First-principles data

r2SCAN gives Cd1 Mn1 S1 Se1 (Pmm2) a magnetic moment of 1.25 μB/atom.
HSE06 predicts that ordered Zn$_{0.75}$Hg$_{0.25}$S$_{0.75}$Te$_{0.125}$Se$_{0.125}$ (Imm2) ((001) biaxial strain, ε = -1.6%) has an electron effective mass of 0.15 m_e.
HSE06 gives Co1 Os1 Zr2 (R-3m) ((110) biaxial strain, ε = -1.5%) (remark: not the ground state) a density of states within about 0.4 eV of the Fermi level of 0.397 states/eV per atom, a largest spin moment on one atom of 1.862 μB, an energy relative to the unstrained cell of 7.806 meV/atom and a mean in-plane stress, positive in tension of -4.934 GPa.
LDA gives Cu1 Nb1 O3 (R-3) a formation energy of -2.12 eV/atom.
r2SCAN+rVV10 predicts that Cd5 Mg2 Se7 (R3m) has a calculated smallest direct gap of 1.362 eV.
PET-OMat-S (machine-learned potential) gives hcp Cu (P63/mmc) a lowest optical phonon at the zone centre (negative if imaginary) of 101.7 cm⁻¹.
LDA gives Au3 Ca2 Ga4 Ni1 (P-4m2) (+3.6% (100) biaxial strain, out-of-plane dimension fixed) a calculated band gap of 0.00 eV.
AM05 gives Be1 Cd3 Se2 Te2 (Pmm2) an onset of strong absorption (10 per μm) of 2.171 eV, a reflectance at 589 nm of 28.69 %, a refractive index at 589 nm of 3.247, an extinction coefficient at 589 nm of 0.418, a refractive index at 193 nm of 1.612 and an extinction coefficient at 193 nm of 2.143.
rMS-RPBEl gives Bi1 Mn1 Rb1 (P4/nmm) (remark: not the ground state) a density of states within about 0.2 eV of the Fermi level of 0.401 states/eV per atom, a spin polarisation near the Fermi level of -72.32 % and a largest spin moment on one atom of 4.390 μB. In experiments on it, the ordered moment is 4.24 μB (powder, for Mn, 4.2 K, neutron diffraction).
PBEsol gives CrAl3 (I4/mmm) (-2% uniaxial strain along [001]) (remark: not the ground state) a volume of 14.2 Å³/atom.
r2SCAN gives ordered CdSn$_{0.5}$Ge$_{0.5}$PBi (C2) a volume of 29.5 Å³/atom.
PBEsol gives Fe6 Pd1 (C2/m) a density of states within about 0.2 eV of the Fermi level of 0.777 states/eV per atom, a spin polarisation near the Fermi level of -35.05 % and a largest spin moment on one atom of 2.675 μB.
MACE-MPA-0 (machine-learned potential) predicts that ordered Ti$_{0.5}$Zr$_{1.5}$Si$_{0.5}$Ge$_{0.5}$ (P-6m2) has a shear modulus (Hill average) of 54.01 GPa, a Young's modulus (Hill average) of 142.7 GPa, an elastic constant C11 of 206.3 GPa, an elastic constant C12 of 129.1 GPa, an elastic constant C13 of 71.45 GPa and an elastic constant C33 of 237.8 GPa.
HSE06+D3 predicts that C6H7NTe3 (P21/m) has a calculated band gap of 0.87 eV.
PBEsol gives Fe3Al2Si (P-3m1) a formation energy of -0.50 eV/atom.
PBEsol predicts that Cu1 K1 Se3 U1 (Cmcm) has a density of states within about 0.4 eV of the Fermi level of 0.990 states/eV per atom, a spin polarisation near the Fermi level of 98.35 % and a largest spin moment on one atom of 2.039 μB.
HSE06 predicts that Ni7 Pt1 (P-6m2) (remark: doubtful: the cell isn't fully relaxed) has a density of states within about 0.2 eV of the Fermi level of 0.269 states/eV per atom, a spin polarisation near the Fermi level of -20.90 % and a largest spin moment on one atom of 1.007 μB.
PBEsol predicts that V2Ru (I4/mmm) has a volume of 13.0 Å³/atom.
HSE06 predicts that ordered PbS$_{0.75}$Te$_{0.25}$ (C2/m) has a calculated smallest direct gap of 0.989 eV.
PBEsol predicts that CsMg3CdSb3 (Pmm2) has a bulk modulus of 24 GPa.
r2SCAN predicts that Cu3 O5 Sr2 (Cmmm) (ε_[100] = -0.8%, uniaxial) has a longest distance from Cu to its first shell of neighbours of 1.978 Å and a mean transverse strain of 0.263 %.
PET-OMAD-S (machine-learned potential) gives Ge3 Pd1 Sr1 (I4mm) a bulk modulus of 75 GPa.
MACE-MPA-0 (machine-learned potential) gives C2 Pb1 Sn1 (P3m1) (remark: doubtful: it includes the strain energy of another functional's geometry) a formation energy of 1.16 eV/atom.
MACE-MPA-0 (machine-learned potential) predicts that Ga4 Mn1 Pt5 (P4/mmm) has a formation energy of -0.51 eV/atom.
PET-OMat-S (machine-learned potential) gives Al5 Cu1 Ti4 (P4/mmm) ([001], [110] shear strain component = +0.75%) an energy relative to the unstrained cell of 0.294 meV/atom and a shear stress of 0.817 GPa.
HISS predicts that Pd2 Pt1 Zn6 (C2/m) ((001) biaxial strain, ε = -0.75%) has a volume of 14.1 Å³/atom.
PBEsol gives Cd3 Ge1 S3 Te1 (Amm2) ((001) biaxial strain, ε = -4.5%) an electron effective mass of 0.26 m_e.
r2SCAN gives In3 Pd2 Y3 (P-62m) a lattice constant a of 7.680 Å, a lattice constant c of 3.656 Å, a density of 7.326 g/cm³, a mean distance to the nearest neighbour of 2.971 Å, a shortest distance from Y to its first shell of neighbours of 2.942 Å and a longest distance from Y to its first shell of neighbours of 2.942 Å.
rigid-ion Morse (force field) predicts that Ba4 O10 Zr3 (I4/mmm) has a volume of 15.7 Å³/atom.
PBEsol predicts that Ce1 O1 P1 Pt1 (P4/nmm) has a formation energy of -1.95 eV/atom.
MACE-MPA-0 (machine-learned potential) gives Zr4FeCu3 (Pmmm) a volume of 17.1 Å³/atom.
PET-OMAD-S (machine-learned potential) gives Ge1 Hf1 Ti1 (P4/nmm) a volume of 17.3 Å³/atom.